Calculated properties

## SbSeCl (#12), +3% biaxial strain in the (100) plane
HSE06+D3 results
calculated band gap: 1.41 eV

## CaAu2GeS2Se2 (#5)
r2SCAN meta-GGA results
mean electron mass: 0.33 electron masses

## CuCd2GaO4 (#121)
optB86b-vdW results
remark: doubtful: it includes the strain energy of another functional's geometry
energy of formation: -1.23 eV per atom

## CdS (#186)
r2SCAN meta-GGA results
calculated smallest direct gap: 1.552 eV
lab value: CdS (sphalerite, F-43m): band gap 2.4 eV

## In5As4Sb (#160), on the lattice of In5P4Sb
r2SCAN meta-GGA results
mean distance to the nearest neighbour: 2.594 Å
mean distance from the As site to its 4 nearest neighbours: 2.593 Å

## Mg2AlGeP (#11)
r2SCAN meta-GGA results
energy of formation: -0.38 eV per atom

## ScGaN2 (#166)
DFT-LDA results
hole mass (harmonic mean over directions): 0.635 m_e

## BaSrSe2O6 (R-3), +1% uniaxial strain along [1-100]
DFT (PBEsol) results
static permittivity: 11.4

## NaRuF6 (#148)
HSE06 hybrid DFT results
remark: doubtful: it relaxed to a cell whose proportions differ from the given one's by over 8%
volume: 17.4 Å³ per atom

## Co5IrNi3 (#157)
PBEsol+SOC results
net moment: 1.13 μB per atom

## Co4HfTiSi4 (#65)
HSE06 hybrid DFT results
volume: 12.7 Å³ per atom

## AlB4P4Sb (#82)
LAK results
remark: doubtful: it includes the strain energy of another functional's geometry
energy of formation: -0.24 eV per atom

## Nb3VCN2 (#71)
optB86b-vdW results
calculated band gap: 0.00 eV

## MgScZr2 (Pmm2)
DFT-LDA results
density of states within about 0.2 eV of the Fermi level: 1.034 states/eV per atom
mean Fermi velocity: 2.262 10⁵ m/s

## In3AlP2N2 (#35)
r2SCAN meta-GGA results
density: 5.122 g/cm³
mean distance to the nearest neighbour: 2.160 Å
lattice constant a: 7.424 Å
lattice constant b: 7.639 Å
lattice constant c: 5.275 Å
mean distance from the N site to its 4 nearest neighbours: 2.175 Å

## Mg2Hg2SSe3 (#156)
DFT (PBEsol) results
lowest optical phonon at the zone centre (negative if imaginary): 20.49 cm⁻¹

## LaScPtSi2 (#119)
DFT (PBEsol) results
lowest optical phonon at the zone centre (negative if imaginary): 101.1 cm⁻¹
resistivity from phonons at 300 K (in the basal plane): 32.20 μΩ cm
resistivity from phonons at 300 K (along c): 36.61 μΩ cm
electron-phonon coupling constant λ: 0.160
electrons' mean free path at 300 K: 12.11 nm

## Sc2InAlN4 (#6), -2% uniaxial strain along [010]
HSE06 hybrid DFT results
calculated band gap: 3.07 eV

## wurtzite BeTe (P63mc)
MACE-MPA-0 (machine-learned potential) results
energy of formation: -0.39 eV per atom

## CuAgAl2O4 (#164), 2 + 2 superlattice
WC results
remark: doubtful: it includes the strain energy of another functional's geometry
energy of formation: -2.10 eV per atom

## SiSn (#186), at 4 GPa
PBEsol+SOC results
calculated smallest direct gap: 0.147 eV

## AlB4As5 (R3m)
GFN1-xTB (tight binding) results
volume: 14.6 Å³ per atom

## Ag3SO4F (#215), at 8 GPa
HSE06 hybrid DFT results
calculated band gap: 2.57 eV

## CaTiPt2In (I-4m2)
OFR2 results
calculated band gap: 0.00 eV

## NaAg2InCl6 (#146)
HSE06 hybrid DFT results
calculated band gap: 3.41 eV

## Hf3ZrS8 (#12)
DFT (PBEsol) results
volume: 22.2 Å³ per atom

## D022 Pd3In, +2% biaxial strain in the (110) plane
r2SCAN meta-GGA results
lattice constant a: 4.122 Å
lattice constant c: 7.672 Å
density: 11.07 g/cm³
mean distance to the nearest neighbour: 2.816 Å
shortest distance from Pd to its first shell of neighbours: 2.816 Å
longest distance from Pd to its first shell of neighbours: 2.974 Å
lab value: unstrained Pd3In (I4/mmm): a = 4.1, c = 7.476 Å

## Cd4S3Se (#115)
r2SCAN+D3(BJ) results
static permittivity: 9.2

## KSnS3 (P-1), -1.5% biaxial strain in the (001) plane
r2SCAN+D3(BJ)-ATM results
volume: 26.1 Å³ per atom

## LaAlPAs (#9), on the lattice of InAlPAs
r2SCAN meta-GGA results
calculated band gap: 0.67 eV

## delafossite CuInO2, +0.75% uniaxial strain along [11-20]
r2SCAN meta-GGA results
energy relative to the unstrained cell: 0.334 meV/atom
uniaxial stress, positive in tension: 1.044 GPa

## Ba2Sr2AsSbI2 (#10)
r2SCAN meta-GGA results
lowest optical phonon at the zone centre (negative if imaginary): 23.62 cm⁻¹